Formula	Space group	System	experimental value	Theory	Remark	Calculated lowest direct bandgap [eV]
NaSbTe2	P3m1	(11-20) surface, 7.8 Å film	bulk NaSbTe2 (alloy, Fm-3m): band gap = 0.47 eV	HSE06@PBE	doubtful: the cells may differ in a second way, such as a distortion that only some of them made, so their differences needn't come from the stated change	1.498
aluminum arsenide (110)	-	18.1 Å film	bulk AlAs (zincblende, F-43m): smallest direct gap = 2.95 eV (300 K)	HSE06@PBE	-	2.204
thallium indium disulfide-II (11-20)	-	5.8 Å film	bulk TlInS2 (monoclinic layered, C2/c): smallest direct gap = 2.28 eV (300 K, optical measurements)	LDA	-	0.725
MgSiO3	-	(100) film, about 12 Å thick (on the ordered crystal's own axes), with S for the outermost O	-	PBEsol	-	2.451
MoSeTe	Pm, No. 6	2D sheet, 1 layer	-	HSE06	-	1.852
magnesium germanium nitride (11-20)	P3m1, No. 156	11.2 Å film	MgGeN2 (Pna21): band gap = 4.28 eV (film, optical transmittance)	PBE	-	0.734
Bi2Te2Se	R-3m, No. 166	2D sheet, 3 layers	bulk Bi2Te2Se (R-3m): band gap = 0.29 eV (maximum of Bi2Te3-Bi2Se3 alloy series, near this composition)	HSE06	-	0.667
ilmenite lithium niobate (0001)	-	14.2 Å film	bulk LiNbO3 (R3c): smallest direct gap = 3.9 eV (single crystal, 298 K, direct transition)	PBEsol	-	3.980
GeSiN2O	Cm, No. 8	-	-	HSEsol	-	5.515
bronze-phase titanium dioxide (110)	-	3.6 Å film	bulk TiO2 (anatase, I41/amd): smallest direct gap = 3.5 eV	PBEsol	-	3.222
GaAlNAs (11-20)	P3m1, No. 156	5.4 Å film	-	LDA+SOC	-	0.742
Ga2S2Se (100)	Imm2, No. 44	3.7 Å film	-	PBEsol+D3(BJ)	-	2.679
platinum disulfide	P-3m1, No. 164	2D sheet, 2 layers	-	HSE03	-	1.733
tetragonal tin monoxide	-	2D sheet, 1 layer	bulk SnO (P4/nmm): smallest direct gap = 2.5 eV	LDA	-	3.109
La3YO6 (11-20)	P3m1, No. 156	3.8 Å film	-	r²SCANh	-	3.966
thortveitite (scandium disilicate)	C2/m, No. 12	(110) slab, 10.2 Å film	-	PBEsol	-	4.289
PbSn2O3	P21/m	(010) surface, 3.9 Å film	-	HSE06@PBE	-	2.344
wurtzite ZnTe	P63mc	(11-20) surface, 6.5 Å film	ZnTe (P63mc): optical gap = 3.13 eV (nanostructure, 1.5 nm, (11-20) face, UV-Vis absorption)	LDA	-	2.314
γ-InSe	R3m	sheet, 2 layers	bulk InSe (rhombohedral, R3m): smallest direct gap = 1.35 eV	HSE06@PBE	-	1.676
ordered In0.5Ga0.5Te	P63mc, No. 186	2D sheet, 2 layers	-	LDA	-	0.853
GaNO4	I-4, No. 82	-	-	HSE06@PBE	-	6.934
ordered Sr0.5Ca0.5S0.5Te0.5 (11-20)	R3m, No. 160	11.0 Å film	-	HSE06	-	2.437
InAl2N3 (110)	Cmc21, No. 36	9.8 Å film	-	PBE0@PBE	-	3.505
HfSn2Se6	C2/m, No. 12	2D sheet, 2 layers	-	HSE06@PBE	-	1.496